Calculated properties

DFT-r2SCAN predicts that NiO (Fm-3m, cubic) has a μ_spin(Ni) of 1.58 μB. When it is measured, the ordered moment is 1.698 μB (for Ni, 300 K, neutron powder diffraction).